Al6SbAs5 (space group P3m1) by DFT (LDA) → density 3.879 g/cm³, mean distance to the nearest neighbour 2.458 Å, lattice constant a 4.048 Å, lattice constant c 19.85 Å, mean distance from the Sb site to its 4 nearest neighbours 2.582 Å
CuBSe2 (space group Cm, no. 8), pressure: 5 GPa by PET-OMat-S (machine-learned potential) → volume 17.2 Å³ per atom
Al2CdSe4 (space group Fd-3m, no. 227) by DFT-PBE → bulk modulus 63 GPa; vs experimental value: Al2CdSe4 (I-4): bulk modulus = 52.1 GPa (at room temperature, by high-pressure x-ray diffraction)
Pd2Ni2GeSi (space group P-6m2) by DFT-PBE → lattice constant a 4.051 Å, lattice constant c 5.567 Å, density 9.046 g/cm³, mean distance to the nearest neighbour 2.462 Å